Computed values

Formula & Space group & Case & Theory & Remark & Result & measured \\
\hline
GaSe & Fm-3m & - & RPA@r2SCAN & - & energy of formation -0.40 eV per atom & GaSe (phase not stated): formation enthalpy = -158.99 kJ/mol (298 K) \\
Cs2 F6 Hf1 & P$\bar{3}$m1, trigonal & using the Fr$_2$HfF$_6$ cell parameters & DD-r2SCANH & - & computed band gap 12.76 eV & - \\
WAlO4 & Cmmm & -1% biaxial strain in the (001) plane & GGA-PBEsol & - & density of states within about 0.2 eV of the Fermi level 0.215 states/eV per atom; energy relative to the unstrained cell 3.170 meV/atom; mean in-plane stress, positive in tension -5.214 GPa & - \\
As1 Te3 & P4/mmm, tetragonal & - & GGA-PBEsol & - & density 6.715 g/cm³; mean distance to the nearest neighbour 3.047 Å; lattice constant a 4.309 Å; lattice constant c 6.095 Å; mean distance from the As site to its 6 nearest neighbours 3.047 Å & - \\
Ge1 I1 Na1 O6 & P312, trigonal & - & PBE0 & - & computed band gap 5.47 eV & - \\
I6 Mg2 Zn1 & C2/m, monoclinic & - & vdW-DF3-opt1 & - & computed band gap 2.25 eV & - \\
N3 Sc2 Zr1 & Immm, orthorhombic & -1% strain applied along the [010] axis & HSE & without LO-TO splitting & top optical phonon 560 cm⁻¹ & - \\
CaYLiS3 & C2/m & - & SevenNet-l3i5 (machine-learned potential) & - & bulk modulus 59 GPa & - \\
ordered Cd$_{0.75}$Zn$_{0.25}$O & P$\bar{4}$3m, cubic & - & HSE & - & volume 15.1 Å³ per atom & - \\
Ba4PtP & P2/m & +1% biaxial strain in the (010) plane & MACE-MPA-0 (machine-learned potential) & - & volume 49.7 Å³ per atom & - \\
2H-Si & - & +1.5% biaxial strain in (0001), no Poisson relaxation & EDIP (force field) & without LO-TO splitting & top optical phonon 624 cm⁻¹ & unstrained Si (4-layer polytype, P63/mmc): highest zone-centre phonon = 516 cm⁻¹ (powder, Raman at room temperature) \\
Cd1 In2 Pd9 & P$\bar{3}$m1, trigonal & - & DFT-LDA & - & volume 15.2 Å³ per atom & - \\
Pd1 S1 & P4$_2$/mmc, tetragonal & - & r²SCAN & - & shear modulus (Hill average) 21.49 GPa; Young's modulus (Hill average) 60.56 GPa; elastic constant C11 159.3 GPa; elastic constant C12 48.03 GPa; elastic constant C13 102.6 GPa; elastic constant C33 246.8 GPa & - \\
PbSi2Ge3 & P3m1 & - & LAK & - & density of states within about 0.4 eV of the Fermi level 0.173 states/eV per atom & - \\
Al2 Ga3 Y1 & P$\bar{3}$m1, trigonal & - & MS2 & - & density of states within about 0.2 eV of the Fermi level 0.202 states/eV per atom & - \\
SrAuZn2Ge & I4mm & - & vdW-DF-C09 & - & volume 20.1 Å³ per atom & - \\
La1 Lu2 Zn1 & P4mm, tetragonal & - & HSE & - & volume 28.7 Å³ per atom & - \\
Au1 Mg1 Pt1 Sc1 & F$\bar{4}$3m, cubic & - & r2SCAN+rVV10 & - & density of states within about 0.2 eV of the Fermi level 0.456 states/eV per atom; mean Fermi velocity 8.728 10⁵ m/s & - \\
Al1 Cd2 Na1 S4 & I$\bar{4}$2m, tetragonal & - & DFT-LDA & - & mean electron mass 0.19 electron masses & - \\
C4 Mo1 Si2 Ti1 & P3m1, trigonal & at a pressure of 8 GPa & r²SCAN & - & change in volume -3.569 % & - \\
SiGeS4 & I41/a & - & HSE06+D3(BJ) & - & bulk modulus 38 GPa & - \\
As1 Pt5 Y1 & P4/mmm, tetragonal & - & GGA-PBEsol & - & density of states within about 0.2 eV of the Fermi level 0.271 states/eV per atom; shear modulus (Hill average) 66.98 GPa; Young's modulus (Hill average) 180.7 GPa; elastic constant C11 274.1 GPa; elastic constant C12 183.5 GPa; elastic constant C13 146.6 GPa & - \\
ordered Mg$_{0.5}$Cd$_{0.5}$Be$_2$Te$_3$ & P3, trigonal & - & evGW@r2SCAN & - & computed band gap 3.35 eV & - \\
TiPtCu & P4/nmm & - & HSE & - & lowest optical phonon at the zone centre (negative if imaginary) 95.53 cm⁻¹ & - \\